First-principles data

DFT (LDA) run on AgGaBr4 (space group C2/m, monoclinic), sheet, 1-layer finished: ionization energy = 6.25 eV
optB88-vdW run on ordered Sc0.75In0.25N (space group C2/m, monoclinic), (010) surface, 8.1 Å slab finished: ionization energy = 3.74 eV
PBE0@PBE run on KNO3 (space group R3m), (11-20) surface, 11.0 Å film finished: ionization energy = 7.96 eV
DFT (PBEsol) run on B3P2N, sheet finished: ionization energy = 4.44 eV
DFT (PBE) run on diamond cubic Si, (111) surface, 6.3 Å thick hydrogen-passivated film finished: ionization energy = 4.94 eV
DFT (PBE) run on Au4N3F3 (space group C2, monoclinic), (100) surface, 13.4 Å slab finished: ionization energy = 5.84 eV
DFT (PBE) run on WS2 (space group P6_3/mmc, hexagonal), sheet, 1-layer finished: ionization energy = 5.69 eV [experiment: WS2 (R3m): ionisation energy 5.74 eV (film, 1 layer)]
PBE+D3(BJ) run on Sb2S3 (space group Pnma, orthorhombic), sheet, 2-layer finished: ionization energy = 5.34 eV
optB88-vdW run on TiSn2S6 (space group C2/m), sheet, 1 layer finished: ionization energy = 6.71 eV
PBE0@PBE run on ordered In0.5Al0.25Ga0.25P (space group Cm, monoclinic), (010) surface, 6.1 Å slab finished: ionization energy = 6.18 eV
DFT (PBEsol) run on MgZnHF3 (space group Cmcm), (110) surface, 13.5 Å film finished: ionization energy = 7.76 eV
DFT (PBEsol) run on InGaS3 (space group Cm, monoclinic), (010) surface, 5.7 Å slab finished: ionization energy = 5.99 eV
DFT (PBE) run on LiMgN, (101) film, about 12 Å thick finished: ionization energy = 3.18 eV
DFT (PBE) run on RbBSe3 (space group P2_1/c, monoclinic), (001) surface, 5.9 Å slab finished: ionization energy = 4.37 eV
r2SCAN+rVV10 run on 3R-MoS2, sheet, 4-layer (remark: doubtful) finished: ionization energy = 5.25 eV [experiment: MoS2 (2H monolayer, P63/mmc): ionisation energy 6.02 eV (monolayer, UPS)]
HSE06@PBE run on InGaAlP3 (space group P3m1, trigonal), (11-20) surface, 5.9 Å slab finished: ionization energy = 5.91 eV
r2SCAN0+D4 run on Li2FCl (space group P3m1, trigonal), (11-20) surface, 14.2 Å slab finished: ionization energy = 8.96 eV
DFT (PBE) run on ordered Cd0.5Hg0.5S0.5Te0.5 (space group R3m, rhombohedral), (11-20) surface, 8.9 Å slab finished: ionization energy = 5.42 eV
PBE0@PBE run on Ga3As2P (space group I-4m2), (100) surface, 8.0 Å film finished: ionization energy = 5.82 eV
HSE06@PBE run on WMo2S3Se3 (space group Cm, monoclinic), sheet, 1-layer (remark: doubtful) finished: ionization energy = 5.52 eV
PBE+D3(BJ) run on Rb2S3 (space group Cmc2_1, orthorhombic), (100) surface, 11.3 Å slab finished: ionization energy = 4.02 eV
DFT (r2SCAN) run on Ga6Te3Se2S, sheet (remark: doubtful) finished: ionization energy = 5.28 eV
HSE06@PBE run on ordered Ge0.5Si0.5O2 (space group I4_1md, tetragonal), (110) surface, 4.3 Å slab finished: ionization energy = 10.05 eV
DFT (r2SCAN) run on ordered W0.5Mo0.5SSe, sheet (remark: doubtful) finished: ionization energy = 6.10 eV
DFT (r2SCAN) run on WMoO6 (space group Amm2), sheet, 1 layer (remark: doubtful) finished: ionization energy = 8.34 eV
DFT (PBEsol) run on InAl2P3 (space group Imm2, orthorhombic), (010) surface, 11.9 Å slab finished: ionization energy = 5.54 eV
DFT (LDA) run on Sb2STe2 (space group R3m), sheet, 1 layer (remark: doubtful) finished: ionization energy = 5.09 eV
hybrid DFT (HSE06) run on Sc2InN3, (001) film, ~10 Å slab cut parallel to {110} of the cubic parent structure, with Y occupying the outermost Sc sites finished: ionization energy = 3.24 eV
DFT (r2SCAN) run on ordered Sn0.5Si0.5O2 (space group Cmmm, orthorhombic), (010) surface, 13.0 Å slab finished: ionization energy = 7.56 eV
DFT (PBEsol) run on Al3B2P5 (space group Imm2, orthorhombic), (100) surface, 7.2 Å slab finished: ionization energy = 5.51 eV
DFT (PBEsol) run on HfC (space group P63/mmc), (0001) surface, 9.3 Å film finished: ionization energy = 4.14 eV
hybrid DFT (HSE06) run on Bi4Sb2Se9, sheet finished: ionization energy = 5.96 eV